DFT results

NiTh (space group Pnma, orthorhombic), (100) face, 13.9 Å film
functional: PET-OMat-S (machine-learned potential)
surface formation energy: 1.4 J/m^2

NbCuO<sub>3</sub> (space group C2/m, monoclinic), (100) face, 5.1 Å film
functional: DFT (PBE)
average nearest-neighbor distance ⟨d<sub>NN</sub>⟩: 1.847 Å
slab thickness between the outermost nuclei: 4.092 Å
shortest interatomic distance: 1.798 Å

SnHgTi<sub>2</sub> (space group Pmmm, orthorhombic)
functional: DFT (PBEsol)
N(E) within ~0.4 eV of E<sub>F</sub>: 0.829 states/eV per atom
G<sub>VRH</sub>: 53.49 GPa
isotropic Young's modulus in the Voigt–Reuss–Hill (VRH) scheme: 139.4 GPa
Poisson's ratio (Voigt–Reuss–Hill average): 0.303

MoWS2Se2 (space group P3m1), Te substituting for Se (next to 3 Mo), 1 in 8
functional: PBE+D3(BJ)
unit-cell edge length a: 3.226 Å
lattice constant c: 12.56 Å
average nearest-neighbor distance at the 3-coordinate dopant site: 2.694 Å
relative change in volume per atom: 1.603 %

ordered Hf<sub>0.5</sub>Ti<sub>0.5</sub>O<sub>2</sub> (space group P2<sub>1</sub>, monoclinic), (100) face, 4.9 Å film
functional: DFT (PBEsol)
E<sub>vac</sub> − E<sub>VBM</sub>: 7.4 eV

zirconium monosilicide (ZrSi), film, in (010) orientation,, about 8 Å thick
functional: PBE+SOC
N(E) within ~0.2 eV of E<sub>F</sub>: 0.476 states/eV per atom

WTaN<sub>2</sub> (space group P3m1, trigonal), (11-20) face, 7.6 Å film
functional: SevenNet-l3i5 (machine-learned potential)
surface formation energy: 1.0 J/m^2

Al<sub>2</sub>Nb<sub>3</sub>HfC<sub>2</sub> (space group P3m1, trigonal), gallium on the aluminum site (next to 6 Al, 3 Hf and 3 Nb), 12.5% Ga
functional: DFT (PBE)
N(E) within ~0.4 eV of E<sub>F</sub>: 0.355 states/eV per atom

Pb<sub>2</sub>La<sub>3</sub>Ca<sub>3</sub> (space group R-3m, rhombohedral), neutral vacant lanthanum site, 32-atom cell
functional: DFT (r2SCAN)
N(E) within ~0.4 eV of E<sub>F</sub>: 0.756 states/eV per atom

ordered PbS<sub>0.5</sub>Se<sub>0.5</sub> (space group R-3m, rhombohedral), neutral vacant lead site, 28-atom cell, from the pure elements
functional: DFT (PBEsol)
defect formation energy: 2.3 eV

BiSb<sub>3</sub>Se<sub>2</sub>Te<sub>4</sub> (space group Cm, monoclinic), atomically thin sheet, 3 layers
functional: DFT (LDA)
remark: doubtful
conduction band minimum below the vacuum level: 4.8 eV

W2SSe3 (space group Pmc21), sheet, 2 layers
functional: r2SCAN+D3(BJ)
remark: doubtful
E<sub>vac</sub> − E<sub>VBM</sub>: 5.5 eV

VPtSi (space group F-43m)
functional: DFT (PBEsol)
atomic volume: 16 Å^3/atom

TaW (space group Cmmm), (100) surface, 8.0 Å film
functional: DFT (r2SCAN)
surface formation energy: 3.7 J/m^2

ordered SnS<sub>1.5</sub>Te<sub>0.5</sub> (space group P3m1, trigonal), neutral tellurium antisite on the tin site (next to 6 S), 24-atom cell, from the pure elements
functional: r2SCAN+D3(BJ)
defect formation energy: 1.8 eV

CoBaO<sub>2</sub> (space group P3<sub>1</sub>21, trigonal)
functional: DFT (LDA)
atomic volume: 15 Å^3/atom
experiment: volume 16.62 Å³/atom (diffraction)

PdPtSi<sub>2</sub> (space group Pmc2<sub>1</sub>, orthorhombic), (010) face, 18.2 Å film
functional: DFT (LDA)
work function φ: 5.1 eV

TaPO<sub>5</sub> (space group P4/nmm, tetragonal)
functional: DFT (PBE)
atomic volume: 12 Å^3/atom
experiment: TaPO5 (P21/c): volume 14.08 Å³/atom (diffraction)

ordered Si<sub>0.5</sub>Ge<sub>0.5</sub> (space group Amm2, orthorhombic), boron on the silicon site (next to 4 Ge), under -1.2% of biaxial strain in the (100) plane ({110} on the underlying cubic axes), 1 in 16
functional: rev-vdW-DF2
remark: doubtful: it includes the strain energy of another functional's geometry
substitutional energy: 0.7 eV

elemental manganese (Mn) (space group Fm-3m, cubic), cobalt substitutional, 1 in 27
functional: DFT (PBEsol)
remark: doubtful
substitutional energy: 0.0 eV

silver diphosphide (AgP<sub>2</sub>) (space group P2<sub>1</sub>/c, monoclinic), (001) face, 14.2 Å film
functional: DFT (PBEsol)
surface formation energy: 1.1 J/m^2

barium tellurate (BaTeO<sub>4</sub>) (space group I4<sub>1</sub>/a, tetragonal)
functional: revPBE
remark: doubtful: it includes the strain energy of another functional's geometry
formation energy from the elements: -1.6 eV/atom

Pb<sub>2</sub>CdRh<sub>2</sub>Ge (space group Fmm2, orthorhombic)
functional: SCAN
remark: doubtful: it includes the strain energy of another functional's geometry
Rh<sub>2</sub>CdPb<sub>3</sub>–Rh<sub>2</sub>CdGe<sub>3</sub> mixing energy (Fmm2 endmembers as reference): 58.73 meV atom⁻¹

ThHfSi<sub>2</sub>O<sub>8</sub> (space group I-4m2, tetragonal), (100) face, 10.3 Å film
functional: DFT (PBEsol)
E<sub>vac</sub> − E<sub>VBM</sub>: 7.0 eV

Al<sub>5</sub>Nb<sub>3</sub> (space group Pmmm, orthorhombic), gallium on the aluminum site (site 1 of 4), 1 in 20
functional: DFT (PBEsol)
unit-cell edge length a: 3.825 Å
lattice parameter b: 4.041 Å
lattice constant c: 8.290 Å
average nearest-neighbor distance at the 12-coordinate dopant site: 2.859 Å
relative change in volume per atom: -0.141 %

w-aluminium nitride, (10-10) face, 10.8 Å film
functional: PBEsol+D3(BJ)
conduction band minimum below the vacuum level: 3.1 eV
experiment: AlN (P63mc): electron affinity 1.9 eV

ordered W<sub>0.5</sub>Mo<sub>0.5</sub>O<sub>3</sub> (space group Pmc2<sub>1</sub>, orthorhombic)
functional: HSE06@PBE
calculated lowest direct band-gap energy E<sub>dir</sub>: 3.904 eV

ordered Hf<sub>0.5</sub>Zr<sub>0.5</sub>Si<sub>0.5</sub>Ge<sub>0.5</sub>O<sub>4</sub> (space group I-4m2, tetragonal)
functional: DFT (PBEsol)
effective mass of electrons: 0.70 m_e

NbScY<sub>2</sub>O<sub>7</sub> (space group Cm, monoclinic), (010) face, 4.8 Å film
functional: DFT (PBE)
conduction band minimum below the vacuum level: 1.8 eV

Al<sub>5</sub>NiCo (space group Cm, monoclinic)
functional: DFT (r2SCAN)
N(E) within ~0.2 eV of E<sub>F</sub>: 0.469 states/eV per atom

CdZnTe2 (space group P3m1), Bi substituting for Cd (site 1 of 3), 1 in 9
functional: DFT (LDA)
remark: doubtful
total spin moment per cell: 0.328 Bohr magnetons
max. atomic spin moment m<sub>s</sub>: 0.111 Bohr magnetons

Ir<sub>3</sub>Ni<sub>3</sub>Pd<sub>2</sub>Si<sub>8</sub> (space group Cm, monoclinic)
functional: DFT (r2SCAN)
N(E) within ~0.4 eV of E<sub>F</sub>: 0.261 states/eV per atom
PdNi<sub>3</sub>Si<sub>4</sub>–PdIr<sub>3</sub>Si<sub>4</sub> mixing energy (Pm endmembers as reference): -8.551 meV atom⁻¹